Calculated properties

crystal & space group & system & method & result & experimental value \\
\hline
CuAl2-type Fe$_2$B & - & at 16 GPa & r2SCAN & cell length a 4.994 angstrom; lattice parameter c 4.143 angstrom; ρ 7.873 g/cm^3; average nearest-neighbor distance 2.111 angstrom; min. Fe–1NN distance 2.131 angstrom; first-shell Fe bond distance (max.) 2.656 angstrom & Fe2B (I4/mcm) at ambient pressure: density 7.43 g/cm³; Fe2B (body-centered tetragonal, I4/mcm) at ambient pressure: a = 5.11 Å \\
Pb$_4$Mg$_3$S$_7$ & R-3m, #166 & +2.25% uniaxial strain along [0001] & r2SCAN & cell length a 3.933 angstrom; lattice parameter c 71.65 angstrom; ρ 5.845 g/cm^3; average nearest-neighbor distance 2.818 angstrom; min. Mg–1NN distance 2.676 angstrom; first-shell Mg bond distance (max.) 2.713 angstrom & - \\
AsTeS$_2$ & P1, #1 & - & rVV10 & cell length a 4.529 angstrom; b-axis length 5.993 angstrom; lattice parameter c 8.702 angstrom; ρ 3.884 g/cm^3; average nearest-neighbor distance 2.360 angstrom & - \\
Ir5Pt3 & P4/mmm & at 7.5 GPa & r2SCAN & cell length a 2.722 angstrom; lattice parameter c 15.45 angstrom; ρ 22.43 g/cm^3; average nearest-neighbor distance 2.684 angstrom; min. Ir–1NN distance 2.646 angstrom; first-shell Ir bond distance (max.) 2.771 angstrom & - \\
Rh$_6$Mg$_2$C & Fm-3m, #225 & - & r2SCAN & cell length a 7.860 angstrom; ρ 9.275 g/cm^3; average nearest-neighbor distance 2.188 angstrom & - \\
Mg$_3$N$_2$ & R-3c, #167 & +0.5% uniaxial strain along [0001] & r2SCAN & cell length a 5.373 angstrom; lattice parameter c 14.32 angstrom; ρ 2.808 g/cm^3; average nearest-neighbor distance 2.088 angstrom; min. Mg–1NN distance 2.088 angstrom; first-shell Mg bond distance (max.) 2.198 angstrom & unstrained Mg3N2 (body-centred cubic, Ia-3): density 2.71 g/cm³ \\
2H-NbSe2 & P63/mmc & - & r2SCAN+D3(BJ) & cell length a 3.459 angstrom; lattice parameter c 12.91 angstrom; ρ 6.228 g/cm^3; average nearest-neighbor distance 2.598 angstrom; min. Se–1NN distance 2.598 angstrom; first-shell Se bond distance (max.) 2.598 angstrom & a = 3.446, c = 12.55 Å (2H), density 6.3 g/cm³ \\
NiAs-type BaO & P63/mmc & - & r2SCAN & cell length a 3.786 angstrom; lattice parameter c 6.615 angstrom; ρ 6.203 g/cm^3; average nearest-neighbor distance 2.741 angstrom; avg. distance from Ba to its 6 NNs 2.741 angstrom & BaO (Fm-3m): density 5.992 g/cm³ \\
InZnScLu & I4/mmm, #139 & - & r2SCAN & cell length a 4.921 angstrom; lattice parameter c 14.18 angstrom; ρ 7.739 g/cm^3; average nearest-neighbor distance 2.983 angstrom; min. In–1NN distance 3.099 angstrom; first-shell In bond distance (max.) 3.546 angstrom & - \\
Ca3SeC3 & P-6m2 & - & HSE06 & cell length a 4.084 angstrom; lattice parameter c 9.245 angstrom; ρ 2.925 g/cm^3; average nearest-neighbor distance 2.127 angstrom; min. C–1NN distance 1.326 angstrom; first-shell C bond distance (max.) 1.326 angstrom & - \\
orthorhombic ScGdO$_3$ & - & - & PBEsol & cell length a 5.716 angstrom; b-axis length 7.900 angstrom; lattice parameter c 5.446 angstrom; ρ 6.758 g/cm^3; average nearest-neighbor distance 2.115 angstrom; min. Gd–1NN distance 2.246 angstrom & a = 5.745, b = 7.931, c = 5.481 Å (orthorhombic perovskite, Pnma setting, powder X-ray diffraction, on the paper's own axes), density 6.638 g/cm³ (perovskite, from unit-cell volume) \\
BeS & P42/mnm & +4.5% biaxial strain in the (001) plane & r2SCAN & cell length a 6.178 angstrom; lattice parameter c 3.396 angstrom; ρ 2.105 g/cm^3; average nearest-neighbor distance 2.110 angstrom; min. S–1NN distance 2.110 angstrom; first-shell S bond distance (max.) 2.205 angstrom & unstrained BeS (cubic, F-43m): density 2.36 g/cm³ (298 K) \\
SrHfO3 & Cmcm & -1% biaxial strain in the (001) plane & r2SCAN & cell length a 8.049 angstrom; b-axis length 8.144 angstrom; lattice parameter c 8.247 angstrom; ρ 7.718 g/cm^3; average nearest-neighbor distance 2.171 angstrom; min. Sr–1NN distance 2.497 angstrom & unstrained SrHfO3 (orthorhombic perovskite, Pnma): density 7.6 g/cm³ \\
Ni$_4$CoMn & Pmm2, #25 & at 20 GPa & r2SCAN & cell length a 2.455 angstrom; b-axis length 3.399 angstrom; lattice parameter c 7.321 angstrom; ρ 9.477 g/cm^3; average nearest-neighbor distance 2.400 angstrom; min. Mn–1NN distance 2.449 angstrom & - \\
SnZr$_2$Mg & I4/mmm, #139 & - & r2SCAN & cell length a 4.363 angstrom; lattice parameter c 9.109 angstrom; ρ 6.235 g/cm^3; average nearest-neighbor distance 3.085 angstrom & - \\
TaRbF$_3$ & Pm-3m, #221 & - & r2SCAN & cell length a 4.309 angstrom; ρ 6.713 g/cm^3; average nearest-neighbor distance 2.333 angstrom; min. F–1NN distance 2.154 angstrom; first-shell F bond distance (max.) 2.154 angstrom & - \\